DFT results

| formula | symmetry | system | theory | cell volume per atom [Å³ per atom] | experiment |
|---|---|---|---|---|---|
| CuS | P3m1, No. 156 | - | r²SCAN | 17 | CuS (P63/mmc): volume = 16.96 Å³/atom (295 K, diffraction) |
| Cu<sub>2</sub>InNiF<sub>8</sub> | Cmmm, No. 65 | - | rev-vdW-DF2 | 13 | - |
| SrMnIn<sub>3</sub> | Pm-3m, No. 221 | ε_[001] = -1%, uniaxial | MACE-MPA-0+D3(BJ) (machine-learned potential) | 26 | - |
| Ti<sub>2</sub>TaCu | I4/mmm, No. 139 | - | PET-OMat-S (machine-learned potential) | 16 | - |